We ran DFT-PBEsol on orthorhombic SrMgO$_{2}$ in Pnma and found that its unit-cell parameter a is 5.688 angstrom, its cell length b is 3.397 angstrom, its unit cell dimension c is 10.85 angstrom, its mass density is 4.562 g/cc, its average nearest-neighbor distance is 2.158 angstrom and its shortest interatomic distance is 2.046 angstrom.
When rhombohedral Ga$_{4}$AlP$_{2}$As$_{3}$ in R3m is calculated with DFT-HSE06, the computed band gap is 1.83 eV.
When a (101)-oriented L10 PdPt surface in P4/mmm (film thickness 6.8 Å) is calculated with PET-MAD-S 1.6 (machine-learned potential), the surface formation energy is 1.67 J/m2.
When a (001)-oriented orthorhombic Li$_{2}$HOI surface in Pnma (film thickness 13.0 Å) is calculated with HSE06@PBE, the VBM depth below vacuum is 6.52 eV.
We ran PBE0@PBE on a (001)-oriented surface of keatite (SiO$_{2}$) in P4$_{3}$2$_{1}$2 (film thickness 4.6 Å) and found that its computed minimum direct band gap is 4.394 eV. Experimentally, bulk SiO2 (P42/mnm) has an optical gap of 8.75 eV (single crystal, 290 K, optical absorption threshold).
We ran DFT-PBE on a (11-20)-oriented trigonal Ir$_{2}$Pd$_{2}$GeSi surface in P3m1 (film thickness 6.2 Å) and found that its surface formation energy is 1.46 J/m2.
When Se6 Ta1 Y1 in Pm is calculated with PBE+D3(BJ), the electronic DOS in a window of about ±0.2 eV centered on the Fermi energy is 0.242 states/eV per atom.
We ran DFT-PBE on triclinic Ga$_{3}$Al$_{3}$P$_{5}$As in P1 and found that its unit-cell parameter a is 3.920 angstrom, its cell length b is 6.791 angstrom and its unit cell dimension c is 10.37 angstrom.
We ran DFT-PBEsol on a (001)-oriented tetragonal AgCuSn surface in I4/mmm (film thickness 13.3 Å) and found that its surface formation energy is 0.89 J/m2.
When a (10-10)-oriented trigonal LuSc$_{2}$N$_{3}$ surface in P-3m1 (film thickness 8.4 Å) is calculated with DFT-PBE, the electronic DOS in a window of about ±0.2 eV centered on the Fermi energy is 0.281 states/eV per atom.
When the neutral Ge vacancy in rhombohedral ordered Ge$_{1.5}$Si$_{1.5}$N$_{4}$ in R3 (28-atom simulation cell) is calculated with DFT (LDA), the net magnetic moment of the simulation cell (spin only) is 4 Bohr magnetons and the largest local spin magnetic moment μ$_{spin}$ is 0.701 Bohr magnetons.
When InGaTe2 in R-3m is calculated with optB88-vdW, the electronic DOS in a window of about ±0.4 eV centered on the Fermi energy is 0.375 states/eV per atom.